Calculations on HgZnPI (Pmm2) (+1% biaxial strain in the (001) plane) with PBEsol yield a lattice constant a of 4.152 Å, a lattice constant b of 4.472 Å, a lattice constant c of 6.100 Å, a density of 6.215 g/cm³, a mean distance to the nearest neighbour of 2.473 Å and a shortest distance from Zn to its first shell of neighbours of 2.329 Å. With r2SCAN, we obtain for ordered SnS<sub>1.5</sub>Te<sub>0.5</sub> (C2) a calculated band gap of 1.84 eV. Calculations on Mo2TiCrN4 (P2/m) with PBE yield a mean distance from the Mo site to its 6 nearest neighbours of 2.192 Å. With PBE, we obtain for W2TiGeSi5 (I4mm) a density of states within about 0.2 eV of the Fermi level of 0.234 states/eV per atom. Calculations on bcc tantalum with r2SCAN yield a volume of 18.1 Å³/atom. When Ta (Im-3m) is measured, the volume is 18.06 Å³/atom (diffraction). Calculations on NbV<sub>2</sub>Si<sub>6</sub> (C222) with PBEsol yield a lattice constant a of 4.649 Å, a lattice constant b of 7.984 Å, a lattice constant c of 6.413 Å, a density of 5.069 g/cm³, a mean distance to the nearest neighbour of 2.493 Å and a shortest distance from V to its first shell of neighbours of 2.492 Å. Calculations on BiFeO<sub>3</sub> (bismuth ferrite) (R3m) with PBE yield a density of states within about 0.2 eV of the Fermi level of 0.521 states/eV per atom, a spin polarisation near the Fermi level of -57.46 % and a largest spin moment on one atom of 2.756 μB. Experimentally, BiFeO3 (R3c) has an ordered moment of 3.75 μB (for Fe). With LDA, we obtain for Fe<sub>2</sub>PtCo (Pmm2) a density of states within about 0.4 eV of the Fermi level of 1.127 states/eV per atom, a spin polarisation near the Fermi level of -27.95 % and a largest spin moment on one atom of 2.676 μB. Calculations on Bi<sub>2</sub>O<sub>3</sub> (bismuth(III) oxide) (Fdd2) with HSEsol yield a calculated band gap of 2.27 eV. As measured, Bi2O3 (phase not stated) has a band gap of 2.8 eV (300 K, direct). Calculations on thortveitite (Sc2Si2O7) (C2/m) with r2SCAN yield a mean electron mass of 1.96 m_e. Calculations on Li<sub>2</sub>MnF<sub>6</sub> (lithium hexafluoromanganate(IV)) (P-3m1) with PBEsol yield a lattice constant a of 8.496 Å, a lattice constant c of 4.379 Å, a density of 3.326 g/cm³, a mean distance to the nearest neighbour of 1.854 Å, a shortest distance from Li to its first shell of neighbours of 1.979 Å and a longest distance from Li to its first shell of neighbours of 2.082 Å. Measurements on it find a = 8.42, c = 4.59 Å (diffraction). Calculations on 2H-tungsten ditelluride (P6<sub>3</sub>/mmc) (+1.5% uniaxial strain along [1-100]) with rev-vdW-DF2 yield a volume of 26.8 Å³/atom. Calculations on Ta<sub>4</sub>AlC<sub>3</sub> MAX phase (+2.4% biaxial strain in the (0001) plane, other dimensions held) with r²SCAN+SOC yield a density of states within about 0.4 eV of the Fermi level of 0.301 states/eV per atom. With PBE, we obtain for TiMn<sub>2</sub> Laves phase (+2.4% biaxial strain in the (0001) plane, other dimensions held) a net moment of 0.36 μB/atom. Calculations on Si<sub>3</sub>N<sub>4</sub> (silicon nitride) (P31c) (on the lattice of Ge3N4) with PBE yield a mean electron mass of 0.32 m_e. In the lab, Si3N4 (amorphous) shows an electron mass of 0.5 m_e (film, approximate value). With HSE06@PBE, we obtain for MgCdZnTe<sub>3</sub> (P3m1) a calculated band gap of 1.61 eV. With PET-OMat-S (machine-learned potential), we obtain for CuCd (Pm-3m) a volume of 16.3 Å³/atom. Calculations on KNO<sub>3</sub> (potassium nitrate) (R3m) (+2% uniaxial strain along [1-100]) with HSE06@PBE yield a calculated band gap of 5.09 eV. With MACE-MPA-0+D3(BJ) (machine-learned potential), we obtain for K2SeBr6 (Fm-3m) (-2% uniaxial strain along [111]) a volume of 31.9 Å³/atom. Experimentally, unstrained K2SeBr6 (Fm-3m) has a volume of 30.91 Å³/atom (diffraction). With PBEsol, we obtain for GaBP<sub>2</sub> (R3m) (remark: without LO-TO splitting) a top optical phonon of 722 cm-1. Calculations on Cs<sub>2</sub>PdBr<sub>3</sub>Cl (Amm2) with r2SCAN yield an energy of formation of -1.53 eV/atom. With optB86b-vdW, we obtain for ordered In<sub>0.25</sub>Ga<sub>0.75</sub>Se (P3m1) (remark: doubtful: it includes the strain energy of another functional's geometry) an energy of formation of -0.53 eV/atom. Calculations on NbAlC<sub>2</sub> (P4/mmm) with PBE yield an elastic Debye temperature of 791.2 K. With r2SCAN, we obtain for Na3YBr6 (Fm-3m) (at 4 GPa) a calculated band gap of 3.84 eV. With PBEsol, we obtain for alpha-Ta2C (P-3m1) (-0.5% biaxial strain in the (0001) plane) an energy relative to the unstrained cell of 1.319 meV/atom and a mean in-plane stress, positive in tension of -2.934 GPa. Calculations on ScGeSe<sub>2</sub>I (I-4m2) with MACE-MPA-0 (machine-learned potential) yield a volume of 31.4 Å³/atom. With PET-OMat-S (machine-learned potential), we obtain for hcp Zn (P63/mmc) (+2% uniaxial strain along [0001]) (remark: without LO-TO splitting) a top optical phonon of 158 cm-1. When unstrained Zn (hcp, P63/mmc) is measured, the highest zone-centre phonon is 4.57 THz (80 K, Γ3+ mode). With AM05, we obtain for NaHg<sub>3</sub> (Pm-3m) (remark: doubtful) a mean Fermi velocity of 12.80 10⁵ m/s. Calculations on lanarkite-type dilead molybdate (+3% uniaxial strain along [100]) with PET-MAD-S 1.6 (machine-learned potential) yield an energy relative to the unstrained cell of 2.466 meV/atom and a uniaxial stress, positive in tension of 1.508 GPa. With LDA, we obtain for Mg<sub>2</sub>Ge (magnesium germanide) (Fm-3m) (on the lattice of Mg2Sn) a Poisson's ratio (Hill average) of 0.081, a longitudinal speed of sound in a polycrystal of 5.116 km/s, a transverse speed of sound in a polycrystal of 3.454 km/s and an elastic Debye temperature of 384.1 K. As measured, unstrained Mg2Ge (Fm-3m) has a Debye temperature of 363 K. Calculations on ordered W<sub>0.75</sub>Mo<sub>0.25</sub>O<sub>3</sub> (Pmm2) (+2.25% biaxial strain in the (001) plane) with PBE yield a mean in-plane stress, positive in tension of 9.273 GPa. Calculations on Pt<sub>3</sub>NiGeSi<sub>3</sub> (Pm) (at 8 GPa) with r2SCAN yield a calculated band gap of 0.00 eV.